crystal	space group	case	lab value	functional	remark	result
ZnCaO2	Pmmn	+2.4% biaxial strain in the (001) plane, other dimensions held	-	PBEsol	doubtful	hole mass (harmonic mean over directions) 0.857 m_e
Al3Ru2Mn	P4/mmm	-	-	SevenNet-l3i5 (machine-learned potential)	-	volume 14 Å³ per atom
Nb5Se4	I4/m	+2.25% shear strain between [001] and [100]	-	PET-OMat-S (machine-learned potential)	-	energy relative to the unstrained cell 1.948 meV/atom; shear stress 1.454 GPa
IrMn2N	P-6m2	-	-	r2SCAN+rVV10	doubtful: a missing or small moment may come from starting with too little spin, or none	density of states within about 0.2 eV of the Fermi level 1.012 states/eV per atom; mean Fermi velocity 3.101 10⁵ m/s
C4H10N2O4	Pccn	+1% biaxial strain in the (010) plane	-	rVV10	-	mean electron effective mass 3.26 electron masses
GaRh2YSi	P4/nmm	-	-	r²SCAN	-	formation energy -1.1 eV per atom
CrTa2Ge3C6	P3m1	-	-	r²SCAN	-	net magnetic moment 0.2 μB per atom
Rh3NbB	Pm-3m	-	-	r²SCAN	-	volume 14 Å³ per atom
AlSiTaO6	P42nm	-	-	MACE-MPA-0 (machine-learned potential)	-	volume 10 Å³ per atom
InSbS2	C2/m	-	-	HSE06	-	calculated band gap 1.0 eV
RhKCl6	R-3	-	-	SevenNet-0 (machine-learned potential)	doubtful: it relaxed to a cell whose proportions differ from the given one's by over 8%	volume 29 Å³ per atom
C8H16N2O8S2	P-1	-1.5% uniaxial strain along [001]	-	HISS	-	calculated smallest direct gap 5.433 eV
AlCuNi2	Pmmn	-	AlCuNi2 (alloy, Pm-3m): formation enthalpy -155.6 kJ/mol (high-temperature direct reaction calorimetry)	mBEEF	-	formation energy -0.4 eV per atom
Co3Hf2Y	P4/mmm	-	-	EV93	-	spin polarisation near the Fermi level 33.96 %
Sn3S2Se4	P3m1	-	-	r2SCAN+D3(BJ)	-	volume 25 Å³ per atom
Zn2Pd2Co2ZrHf	P-4m2	-	-	PBEsol	-	formation energy -0.4 eV per atom
RuCo8	I4/mmm	-	-	TM	-	calculated band gap 0.0 eV
RbNaCdTe2	P2/c	-	-	PBEsol	-	volume 35 Å³ per atom
FeRhIr4	Amm2	-	-	LDA	-	density of states within about 0.2 eV of the Fermi level 1.171 states/eV per atom; spin polarisation near the Fermi level 19.44 %; largest spin moment on one atom 2.255 μB
Rb3NaS2	P-4m2	-	-	r²SCAN	-	density 2.673 g/cm³; mean distance to the nearest neighbour 3.238 Å; lattice constant a 5.328 Å; lattice constant c 7.516 Å; mean distance from the Rb site to its first shell of neighbours 3.525 Å
TaC	P-62m	-1% biaxial strain in the (10-10) plane	-	r²SCAN	-	density of states within about 0.2 eV of the Fermi level 0.592 states/eV per atom; energy relative to the unstrained cell 2.009 meV/atom; mean in-plane stress, positive in tension -2.439 GPa
VNbZnO6	Cm	-2% uniaxial strain along [100]	-	mTASK	-	calculated smallest direct gap 3.249 eV
Nb6MoPd	I4/mmm	-1.5% biaxial strain in the (110) plane	-	PBEsol	-	density of states within about 0.2 eV of the Fermi level 0.772 states/eV per atom; energy relative to the unstrained cell 6.930 meV/atom; mean in-plane stress, positive in tension -4.129 GPa
PdPt4FeSb	P4/mmm	-	-	LDA	doubtful: it includes the strain energy of another functional's geometry	formation energy -0.1 eV per atom